DFT results

| Crystal | Symmetry | System | measured | Theory | Result |
|---|---|---|---|---|---|
| DyCu4In3O8 | R-3m, rhombohedral | - | - | r²SCAN+U | formation energy per atom -1.7 eV/atom |
| tetragonal Hf$_{2}$TiGeO$_{8}$ | I-4 | - | - | DFT (r2SCAN) | volumetric mass density 8.00 g/cm³; decomposition energy (negative if stable) 2 meV/atom; cohesive energy per atom 6.86 eV/atom |
| orthorhombic SrBe$_{2}$Si$_{2}$O$_{7}$ | Pmn2$_{1}$ | - | - | DFT (r2SCAN) | K$_{0}$ 81 GPa |
| tetragonal K$_{2}$FeV$_{2}$O$_{7}$ | P-42$_{1}$m | - | - | r²SCAN+U | net magnetization 0.0 μ_B/atom |
| monoclinic CuNi$_{4}$O$_{5}$ | C2/m | - | - | r²SCAN+U | magnetization 0.00 T; energy change from FM to the most stable non-FM ordering -106 meV per magnetic atom |
| rhombohedral Zn$_{3}$Al | R-3m | - | - | DFT (r2SCAN) | root-mean-square band velocity at E$_{F}$ 13.55 10⁵ m/s; ħω_p,a 9.60 eV; plasma frequency ω$_{p}$ along b 9.60 eV; unscreened plasma frequency along c 9.47 eV |
| Cs3AlBi2(001) surface | P2_1/c, monoclinic | - | - | r²SCAN+rVV10 | surface energy per unit area 0.2 J m-2 |
| trigonal Rh$_{3}$Zn$_{2}$Si | P-3m1 | spin-orbit: if heavy | - | DFT (r2SCAN) | minimum over directions of the phonon-limited resistivity ρ at room temperature (r2SCAN, with SOC correction if any) 4.48 uOhm cm; resistivity anisotropy ρ$_{max}$/ρ$_{min}$ (r2SCAN, with any spin-orbit correction) 2.45; ρ$_{ph}$(77 K) from Ziman's resistivity formula 0.82 uOhm cm; temperature coefficient of the phonon-limited resistivity at room temperature (r2SCAN, with any spin-orbit correction) 0.370 % per K; electron Drude lifetime τ$_{D}$ at room temperature from r2SCAN, with spin–orbit correction if any 41.6 fs; r²SCAN intraband plasma frequency with spin-orbit coupling correction, if any 4.59 eV |
| TiTaO4 | Cmm2 | (100) surface | - | DFT (r2SCAN) | surface energy per unit area 1.0 J m-2 |
| tetragonal Al$_{2}$WO$_{6}$ | P4$_{2}$/mnm | temperature: 300 | - | DFT (r2SCAN) | lattice contribution to the c-axis thermal conductivity at room temperature from Boltzmann transport theory at the r2SCAN level 12.94 W/mK |
| NaLaAl4Si4 | P-3m1, trigonal | - | - | DFT (r2SCAN) | net magnetization 0.0 μ_B/atom |
| orthorhombic CsCl$_{2}$F | Pnma | - | - | DFT (r2SCAN) | volumetric mass density 3.27 g/cm³; decomposition energy (negative if stable) 1 meV/atom; cohesive energy per atom 2.59 eV/atom |
| rhombohedral LiBO$_{2}$ | R-3m | - | LiBO2 (phase not stated): density = 2.18 g/cm³ (298 K, monoclinic) | DFT (r2SCAN) | volumetric mass density 2.02 g/cm³; decomposition energy (negative if stable) 252 meV/atom; cohesive energy per atom 5.67 eV/atom |
| tetragonal SrInO | P4/nmm | - | - | a learned potential, harmonic, on a structure that the potential relaxed and DFT didn't | minimum optical mode frequency at Γ from a machine-learning force field (MLFF, imaginary modes negative) 26 cm-1; ω$_{max}$(Γ) (MLIP, no LO-TO splitting) 426 cm-1; minimum phonon frequency over cell-doubling q-points with a machine-learned interatomic potential (negative values denote imaginary frequencies) -26 cm-1; imaginary soft-mode frequency from an ML potential (most negative value, 0 if none) -28 cm-1; maximum phonon frequency (machine-learning potential) 471 cm-1 |
| (010) orthorhombic AlGe$_{8}$Sb surface | Imm2 | - | - | r²SCAN+rVV10 | surface energy per unit area 1.1 J m-2 |
| triclinic Ge$_{5}$Si$_{11}$ | P1 | - | - | DFT (r2SCAN) | cell volume per atom 21 Å³ per atom |
| cubic AlSb | Pm-3n | - | AlSb (F-43m): highest zone-centre phonon = 319 cm⁻¹ (infrared reststrahlen reflectivity) | a learned potential, harmonic, on a structure that the potential relaxed and DFT didn't | minimum optical mode frequency at Γ from a machine-learning force field (MLFF, imaginary modes negative) 38 cm-1; ω$_{max}$(Γ) (MLIP, no LO-TO splitting) 377 cm-1; minimum phonon frequency over cell-doubling q-points with a machine-learned interatomic potential (negative values denote imaginary frequencies) 29 cm-1; imaginary soft-mode frequency from an ML potential (most negative value, 0 if none) 0 cm-1; maximum phonon frequency (machine-learning potential) 377 cm-1; mean phonon frequency ⟨ω⟩ (MLIP) 193 cm-1 |
| tetragonal TaW$_{3}$Cu | P4/nmm | - | - | revTPSS | volumetric mass density 17.38 g/cm³; density of states at the Fermi energy 0.44 per eV per atom |
| orthorhombic LiTaSF$_{4}$ | Imm2 | - | - | r²SCANh | formation energy per atom -2.9 eV/atom |
| trigonal WMo$_{2}$O$_{6}$ | P-31m | - | - | r²SCAN+U | cell volume per atom 11 Å³ per atom |
| tetragonal AlC$_{2}$P | I-42d | temperature: 300, grain: 20, mass of: P, mass: 14.8 | - | Boltzmann equation in r²SCAN, with P's mass set to 14.8 | relative coherence contribution to the lattice thermal conductivity at room temperature (BTE, r2SCAN, one element's mass changed) 0.16 %; 4-phonon to total scattering rate ratio τ$_{4ph}$⁻¹/τ$_{tot}$⁻¹ for heat-carrying modes with one element's mass rescaled (phonon BTE, r2SCAN, 300 K) 1.4 %; κ-weighted median phonon MFP at room temperature with mass substitution on one element (Boltzmann transport, r2SCAN meta-GGA) 411.5 nm; a-axis lattice thermal conductivity κ$_{lat}$ at room temperature with mass substitution on one element (r2SCAN, phonon BTE) 206.44 W/mK; κ$_{l}$,b (300 K, BTE, r2SCAN, mass substitution on one element) 206.44 W/mK; κ$_{ph}$ ∥ c (300 K, phonon BTE, DFT-r2SCAN, modified mass for one element) 202.32 W/mK |
| ScInS2 | R-3m | - | - | r²SCAN+rVV10 | electron effective mass in the lightest direction 0.87 mₑ; heaviest principal electron mass 0.88 mₑ; interband spacing to the next-higher band at the electron band edge 0.36 eV; closest approach in energy of the next band to the lowest conduction band in the vicinity of the CBM 0.27 eV; magnitude of the exchange splitting of the conduction band edge 0.00 eV; m$_{h}$* along the lightest direction 0.14 mₑ |
| monoclinic Ca$_{2}$InGa$_{2}$Si$_{3}$O$_{12}$F | P2$_{1}$/m | - | - | r²SCAN, averaged at 300 K, over all directions | avg. m$_{h}$* 3.94 mₑ |
| orthorhombic LaSiP$_{2}$F | Pca2$_{1}$ | temperature: 300 | - | DFT (r2SCAN) | maximum directional lattice thermal conductivity at room temperature from the Boltzmann transport equation with r2SCAN 4.70 W/mK; average lattice thermal conductivity κ$_{L}$ at room temperature without isotope scattering (Boltzmann transport equation, r2SCAN) 3.80 W/mK; proportion of heat-carrying phonon scattering due to four-phonon interactions in an r2SCAN BTE calculation at room temperature 5.1 %; phonon mean-free-path at a normalised accumulated thermal conductivity of 0.5 at room temperature (Peierls–Boltzmann equation, r²SCAN) 30.9 nm; BTE-calculated LTC along the a axis at room temperature using r2SCAN 3.65 W/mK; component of the lattice thermal conductivity tensor along b at room temperature (DFT-r2SCAN, BTE) 2.96 W/mK |